Simulation summary

Sc5Hf5C2N8 [Cmmm] by r2SCAN meta-GGA → crystallographic density D_x 8.94 g/cc, energy above the convex hull of competing phases 36 meV atom⁻¹, E_coh 7.19 eV atom⁻¹, electronic density of states at the Fermi level N(E_F) 0.15 per eV per atom
La2Ti3O9 [C2/m] by r2SCAN meta-GGA (remark: no self-trapped carrier was found) → self-trapping energy E_ST for electrons 0.00 eV, self-trapping energy of a metal- or metalloid-centered electron polaron 0.00 eV
MgZnTa4O12 [Cmmm], (110) surface by r2SCAN meta-GGA → surface energy γ 1.21 J/m2
BaSrCa4Ru8Si8 [P4/mmm] by r2SCAN meta-GGA → magnetization M 0.00 Bohr magnetons per atom
AlSbO3 [R-3] by HSE06 hybrid DFT → calculated smallest direct gap 4.74 eV
RbSc2Hf5N8 [R-3m] by r2SCAN meta-GGA → magnetization M 0.00 Bohr magnetons per atom
CsLiGa2Te2S2 [C2/m] by r2SCAN+rVV10 → magnetization M 0.00 Bohr magnetons per atom
CaMnF4 [P21/c] by DFT (PBEsol) → K_0 67 GPa
PtTiS4 [P3m1] by r2SCAN+rVV10 → V/N 19.7 Å^3/atom
Ca7La16ZnSn8O48 [P-1] by HSE06 hybrid DFT → magnetization M 0.00 Bohr magnetons per atom
InSbTe3 [P321] by r2SCAN+rVV10 → V/N 33.5 Å^3/atom
LiCa3YMg3SeS7 [Cm] by r2SCAN meta-GGA → hydrogenic donor binding energy 44.8 meV, hydrogenic donor radius 10.9 angstrom, effective static dielectric constant seen by a point charge 14.5
Sc2NiAs [Cmcm] by r2SCAN meta-GGA → V/N 19.0 Å^3/atom
CuCrO4 [C2/c], (111) surface by r2SCAN+U+rVV10 → surface energy γ 0.65 J/m2
Ba2MgHgP2F2 [P-4m2] by HSE06 hybrid DFT → calculated smallest direct gap 1.67 eV
Lu7Pd6 [Pmm2] by r2SCAN+rVV10 → V/N 20.7 Å^3/atom
PbIn15O24 [R-3] by HSE06 hybrid DFT → formation energy from the elements -1.57 eV atom⁻¹
Ra2PO2N2H [P212121] by r2SCAN+D4 → crystallographic density D_x 7.33 g/cc, energy above the convex hull of competing phases -37 meV atom⁻¹
magnesium gallium selenide (MgGa2Se4) [Pbam] by r2SCAN+rVV10 → magnetization M 0.00 Bohr magnetons per atom
Na3BiO4 [P2/c] by HSE06 hybrid DFT → calculated electronic band gap 2.71 eV; vs observed: band gap = 2.61 eV (monoclinic, powder)
Mn3AlI7 (0001) surface [R-3] by r2SCAN+U+rVV10 → surface energy γ 0.08 J/m2
Ba12Lu22AgScO48 [Pm] by r2SCAN meta-GGA → formation energy from the elements -3.41 eV atom⁻¹
Mg5Pt6Tl [P4/nmm] by r2SCAN meta-GGA → crystallographic density D_x 12.36 g/cc, energy above the convex hull of competing phases 47 meV atom⁻¹, E_coh 4.47 eV atom⁻¹, electronic density of states at the Fermi level N(E_F) 0.26 per eV per atom
(COS)(CO2)5 [Pc] by r2SCAN+rVV10 → K_0 10 GPa